Calculated properties

compound & space group & system & experimental value & method & remark & result \\
\hline
PbAl2Si2O8 & P-3, No. 147 & - & - & hybrid DFT (HSE06) & - & theoretical band gap 5.73 eV \\
Sr2YAgTe4 & P2/m & - & - & hybrid DFT (HSE06) & doubtful: it includes the strain energy of another functional's geometry & formation enthalpy -1.47 eV atom⁻¹ \\
Cd3Mg3S2Se4 & P3m1, No. 156 & - & - & HISS & - & theoretical minimum vertical band gap 2.693 eV \\
ZrZn2Si & P4/mmm & - & - & r2SCAN+D3(BJ)-ATM & - & ab-plane ρ × λ 13.02 10⁻¹⁶ Ω m²; c-axis resistivity–mean free path product 17.03 10⁻¹⁶ Ω m² \\
BaCaNi & P21/m, No. 11 & +2% strain along [100], no Poisson relaxation & - & GAM & - & E_strain 0.949 meV/atom; σ (uniaxial, tension positive) 0.574 GPa \\
D03 Fe3Si & - & - & volume = 11.24 Å³/atom (diffraction) & hybrid DFT (HSE06) & doubtful & mean atomic volume 11.9 A^3/atom \\
Ba2InBiO6 & R-3 & - & - & DFT (r2SCAN) & - & theoretical minimum vertical band gap 0.765 eV \\
InAl4PAs4 & R3m, No. 160 & uniaxial strain ε = +0.75% along [0001] & - & OFR2 & - & mean atomic volume 23.3 A^3/atom \\
CoPt2Al4 & R-3m, No. 166 & - & - & hybrid DFT (HSE06) & - & bulk modulus 174 GPa \\
Na2ScInI6 & R3, No. 146 & - & - & DFT (PBEsol) & - & mean atomic volume 38.0 A^3/atom \\
W2Nb2GeSi7 & P4mm, No. 99 & - & - & DFT-LDA & - & formation enthalpy -0.44 eV atom⁻¹ \\
Ti3TaC & Pm-3m & - & - & DFT (r2SCAN) & - & mean atomic volume 15.0 A^3/atom \\
GeCu2O4 & C2/c, No. 15 & uniaxial strain ε = +2.4% along [100] & - & MACE-MPA-0+D3(BJ) (machine-learned potential) & - & E_strain 3.752 meV/atom; σ (uniaxial, tension positive) 4.561 GPa \\
ZnTe & P6422, No. 181 & +2.25% strain along [0001], no Poisson relaxation & unstrained ZnTe (zinc blende, F-43m): highest zone-centre phonon = 177 cm⁻¹ (single crystal, 300 K, off-resonance Raman) & DFT (r2SCAN) & without LO-TO splitting & maximum zone-center phonon frequency (no LO-TO splitting) 179 cm^-1 \\
PtBr2 & P21/c & - & PtBr2 (phase not stated): formation enthalpy = -80 kJ/mol (298 K) & DFT (r2SCAN) & - & formation enthalpy -0.43 eV atom⁻¹ \\
YMo2Al4 & I4/mmm & - & - & DFT-LDA & - & formation enthalpy -0.40 eV atom⁻¹ \\
SrMg2H6 & P-31m, No. 162 & - & - & LDA (VWN) & doubtful & directional harmonic mean hole mass ⟨1/mh*⟩⁻¹ 0.843 m_e \\
Mn3CoNi2 & P4/mmm, No. 123 & - & - & hybrid DFT (HSE06) & - & mean atomic volume 12.6 A^3/atom \\
Nb3MoS8 & R3m & +3% biaxial strain in the (0001) plane, other dimensions held & - & optB88-vdW & - & near-Fermi-level density of states (DOS, window half-width ≈ 0.4 eV) 0.722 states/eV per atom \\
MoN & P63/mmc & +0.75% uniaxial strain along [0001] & - & DFT (r2SCAN) & - & electrical resistivity at 300 K 18.4 μΩ cm \\
ScSb3Se2Te4 & Pm, No. 6 & - & - & DFT-LDA & - & theoretical band gap 0.52 eV \\
HfNbRuZn & I4/mmm, No. 139 & - & - & DFT (r2SCAN) & - & formation enthalpy -0.27 eV atom⁻¹ \\
GeIBr2 & C2/m & at 8 GPa & - & optB88-vdW & without LO-TO splitting & maximum zone-center phonon frequency (no LO-TO splitting) 314 cm^-1 \\
BaCu3O4 & Cmmm, No. 65 & uniaxial strain ε = +3% along [001] & - & DFT (PBEsol) & - & magnetic moment per atom 0.05 μ_B/atom \\